Calculations on ceria (CeO2) (space group Fm-3m) with r2SCAN yield a volume of 13.4 Å³/atom. In experiments on it, the volume is 13.18 Å³/atom (298 K, diffraction).
Calculations on tetragonal silicon (Si) (space group I4/mmm) (I4/mmm starting geometry) with MACE-MPA-0 (machine-learned potential) yield a volume of 14.3 Å³/atom. Experimentally, Si (Fd-3m) has a volume of 20.02 Å³/atom (diffraction).
Calculations on monoclinic Al2AsSb (space group Cm) (ε_biax = +1.6% in the (100) plane) with PET-OMat-S (machine-learned potential) yield a volume of 27.4 Å³/atom.
Calculations on Sn2GeSi (space group P-4m2) (-0.5% biaxial strain in the (001) plane) with MACE-MPA-0 (machine-learned potential) yield a volume of 27.7 Å³/atom.
Calculations on cubic silica (SiO2) (space group Fd-3m) with SevenNet-l3i5 (machine-learned potential) yield a volume of 17.3 Å³/atom. Measurements on it find a volume of 15.04 Å³/atom (diffraction).
Calculations on tetragonal Ti2CdC2 (space group P4mm) (P = 10 GPa) with PET-MAD-S 1.6 (machine-learned potential) yield a volume of 14.8 Å³/atom.
With PBE, we obtain for dhcp aluminum a volume of 16.6 Å³/atom. In experiments on Al (Fm-3m), the volume is 16.60 Å³/atom (diffraction).
With PBE, we obtain for cubic CrIr3 (space group Pm-3m) a volume of 13.9 Å³/atom.
With PET-OMat-S (machine-learned potential), we obtain for MgZn3S4 (space group P3m1) (-1.5% biaxial strain in the (0001) plane) a volume of 20.5 Å³/atom.
Calculations on hexagonal thallium (Tl) (space group P63/mmc) (ε_biax = +0.5% in the (0001) plane) with PW91 (remark: doubtful: the k-mesh, or the interpolation on it, may be too coarse) yield a volume of 31.1 Å³/atom. Measurements on unstrained Tl (P63/mmc) find a volume of 28.57 Å³/atom (297 K, diffraction).
With SevenNet-l3i5 (machine-learned potential), we obtain for rhombohedral LiDy4MnCd2 (space group R-3m) a volume of 25.5 Å³/atom.
Calculations on orthorhombic VTaSe4 (space group Cmmm) with PBE yield a volume of 22.8 Å³/atom.
Calculations on trigonal B2Al4AsPSb4 (space group P3m1) with PET-OMAD-S+D3(BJ) (machine-learned potential) yield a volume of 22.0 Å³/atom.
With rev-vdW-DF2, we obtain for rhombohedral Ge2BiSbTe5 (space group R3m) (P = 1.5 GPa) a volume of 30.0 Å³/atom.
Calculations on NiAs-type MgTe (space group P63/mmc) with MS2 yield a volume of 25.9 Å³/atom. In experiments on MgTe (P63mc), the volume is 33.00 Å³/atom (diffraction).
With LDA, we obtain for monoclinic Sc3SbSe3Te3 (space group Pm) a volume of 26.5 Å³/atom.